Computed values

r2SCAN predicts that O2 Pd1 Tl2 (Cmc21) (remark: doubtful) has a lattice constant c of 12.14 Å.
Experiment gives unstrained Ti2N (P42/mnm) a density of 4.913 g/cm³ (X-ray density). Experiment gives unstrained Ti2N (tetragonal ordered, I41/amd) a = 4.226, c = 8.452 Å (annealed at 800 K). r2SCAN gives delta′-Ti2N (-1% equibiaxial strain in (100)) a lattice constant c of 8.765 Å, a density of 4.898 g/cm³, a mean distance to the nearest neighbour of 2.036 Å, a shortest distance from N to its first shell of neighbours of 2.036 Å, a longest distance from N to its first shell of neighbours of 2.083 Å and a strain normal to the (100) plane of 0.608 %.
r2SCAN predicts that Li1 Rh1 Te2 (P-3m1) (remark: doubtful) has a lattice constant c of 6.061 Å.
r2SCAN gives Be1 Cd1 O2 (I-42d) (-1% [100] uniaxial strain) a lattice constant c of 7.746 Å, a density of 6.103 g/cm³, a mean distance to the nearest neighbour of 1.801 Å, a shortest distance from Cd to its first shell of neighbours of 2.220 Å, a longest distance from Cd to its first shell of neighbours of 2.225 Å and a mean transverse strain of 0.461 %.
When unstrained LaAlO3 (perovskite, R-3c) is measured, a = 5.364, c = 13.129 Å (melt-synthesized, hexagonal axes, XRD). When unstrained LaAlO3 (pseudocubic perovskite, R-3c) is measured, the density is 6.51 g/cm³ (single crystal, 298 K). r2SCAN predicts that rhombohedral perovskite LaAlO3 (+0.8% equibiaxial strain in (10-10)) has a lattice constant c of 13.20 Å, a density of 6.468 g/cm³, a mean distance to the nearest neighbour of 2.026 Å, a shortest distance from Al to its first shell of neighbours of 1.900 Å, a longest distance from Al to its first shell of neighbours of 1.913 Å and a strain normal to the (10-10) plane of -0.645 %.
r2SCAN gives Au2PdZn (P4/mmm) (remark: doubtful) a lattice constant c of 6.980 Å.
r2SCAN predicts that Pb3 S4 Se1 Sn2 (R3m) (-0.8% equibiaxial strain in (0001)) (remark: doubtful: the cell's symmetry or starting geometry may have kept it from a lower structure) has a lattice constant c of 52.03 Å.
HSE06 predicts that Ba1 Mn1 O6 W1 (P312) (+2% [11-20] uniaxial strain) has a lattice constant c of 5.711 Å, a density of 6.030 g/cm³, a mean distance to the nearest neighbour of 1.987 Å, a shortest distance from Ba to its first shell of neighbours of 2.690 Å, a longest distance from Ba to its first shell of neighbours of 2.706 Å and a mean transverse strain of -0.689 %.
Experiment gives unstrained GaN (hexagonal, P63mc) a = 3.19, c = 5.19 Å. Experiment gives unstrained GaN (wurtzite, P63mc) a density of 6.1 g/cm³ (300 K). r2SCAN predicts that wurtzite GaN (+3% equibiaxial strain in (10-10)) has a lattice constant c of 5.339 Å, a density of 5.865 g/cm³, a mean distance to the nearest neighbour of 1.956 Å, a shortest distance from Ga to its first shell of neighbours of 1.956 Å, a longest distance from Ga to its first shell of neighbours of 1.996 Å and a strain normal to the (10-10) plane of -1.747 %.
PBEsol predicts that Ca1 La2 O6 Zr1 (R3) (remark: doubtful) has a lattice constant c of 14.69 Å.
HSE06 predicts that Ni1 O3 Zr1 (R-3) (+0.5% equibiaxial strain in (10-10)) has a lattice constant c of 14.02 Å, a density of 5.742 g/cm³, a mean distance to the nearest neighbour of 2.037 Å, a shortest distance from O to its first shell of neighbours of 2.019 Å, a longest distance from O to its first shell of neighbours of 2.201 Å and a strain normal to the (10-10) plane of -0.445 %.
In the lab, unstrained NaMnCl3 (ilmenite type, R-3) shows a = 6.591, c = 18.627 Å (single crystal, single-crystal X-ray diffraction) and a density of 2.62 g/cm³ (293 K, immersion in toluene). HSE06 predicts that ilmenite-type NaMnCl3 (+3% equibiaxial strain in (11-20)) has a lattice constant c of 19.31 Å, a density of 2.489 g/cm³, a mean distance to the nearest neighbour of 2.584 Å, a shortest distance from Cl to its first shell of neighbours of 2.515 Å, a longest distance from Cl to its first shell of neighbours of 3.029 Å and a strain normal to the (11-20) plane of -2.498 %.
r2SCAN+D3(BJ) gives Al1 Sb1 Se1 Si1 (P3m1) (remark: doubtful: two programs disagree under rev-vdW-DF2) a lattice constant c of 8.217 Å.
r2SCAN+D3(BJ) predicts that F8 Mg1 O2 Ta1 V1 (Cm) (remark: doubtful: two programs disagree under rVV10) has a lattice constant c of 7.547 Å.
As measured, unstrained Cu2ZnGeTe4 (stannite, I-42m) has a density of 6.067 g/cm³ (300 K, X-ray). r2SCAN gives Cu2ZnGeTe4 (I-4) (+1% biaxial strain in the (110) plane) a lattice constant c of 12.11 Å, a density of 5.843 g/cm³, a mean distance to the nearest neighbour of 2.589 Å, a shortest distance from Zn to its first shell of neighbours of 2.645 Å, a longest distance from Zn to its first shell of neighbours of 2.655 Å and a strain normal to the (110) plane of -0.657 %.
Measurements on unstrained WCo3 (Ni3Sn type (D0_19), P63/mmc) find a = 5.13, c = 4.13 Å (X-ray diffraction). r2SCAN predicts that D019 WCo3 (P63/mmc) (+1.5% equibiaxial strain in (10-10)) has a lattice constant c of 4.171 Å, a density of 12.92 g/cm³, a mean distance to the nearest neighbour of 2.479 Å, a shortest distance from W to its first shell of neighbours of 2.516 Å, a longest distance from W to its first shell of neighbours of 2.565 Å and a strain normal to the (10-10) plane of -0.972 %.
r2SCAN predicts that As1 Ba1 Fe2 P1 (I4mm) (+0.75% [100] uniaxial strain) has a lattice constant c of 12.53 Å, a density of 6.323 g/cm³, a mean distance to the nearest neighbour of 2.442 Å, a shortest distance from As to its first shell of neighbours of 2.299 Å, a longest distance from As to its first shell of neighbours of 2.306 Å and a mean transverse strain of -0.231 %.
r2SCAN+D3(BJ) gives F5 V1 (Cc) (under 2 GPa) a lattice constant c of 7.452 Å, a density of 3.244 g/cm³, a mean distance to the nearest neighbour of 1.719 Å and a longest distance from F to its first shell of neighbours of 1.732 Å.
In the lab, unstrained Ru1 Sn2 (I4/mcm) shows a = 6.389, c = 5.693 Å (diffraction). r2SCAN gives Ru1 Sn2 (I4/mcm) (+0.8% equibiaxial strain in (100)) a lattice constant c of 5.813 Å, a density of 9.480 g/cm³, a mean distance to the nearest neighbour of 2.791 Å, a shortest distance from Sn to its first shell of neighbours of 2.791 Å, a longest distance from Sn to its first shell of neighbours of 3.593 Å and a strain normal to the (100) plane of -0.595 %.
HSE06 predicts that KSbTe2 (P4mm) (remark: doubtful: two programs disagree under PBEsol) has a lattice constant c of 7.987 Å.
HSE06 predicts that Lu2 O2 Te1 (P-3m1) (-1% equibiaxial strain in (10-10)) has a lattice constant c of 7.015 Å, a density of 9.548 g/cm³, a mean distance to the nearest neighbour of 2.379 Å, a shortest distance from Lu to its first shell of neighbours of 2.206 Å, a longest distance from Lu to its first shell of neighbours of 2.279 Å and a strain normal to the (10-10) plane of 0.752 %.
HSE06+D3 gives F2 O6 P2 Ti1 (P-3m1) (-0.75% equibiaxial strain in (0001)) (remark: doubtful: two programs disagree under rVV10) a lattice constant c of 6.089 Å.
r2SCAN gives Ba1 Cu1 Sn3 (I4mm) (-0.5% equibiaxial strain in (100)) a lattice constant c of 10.96 Å, a density of 6.901 g/cm³, a mean distance to the nearest neighbour of 2.856 Å, a shortest distance from Ba to its first shell of neighbours of 3.633 Å, a longest distance from Ba to its first shell of neighbours of 3.862 Å and a strain normal to the (100) plane of 0.557 %.
r2SCAN predicts that GaAl4P5 (I-4) (+0.5% biaxial strain in the (110) plane) has a lattice constant c of 5.501 Å, a density of 2.676 g/cm³, a mean distance to the nearest neighbour of 2.373 Å, a shortest distance from P to its first shell of neighbours of 2.372 Å, a longest distance from P to its first shell of neighbours of 2.378 Å and a strain normal to the (110) plane of -0.377 %.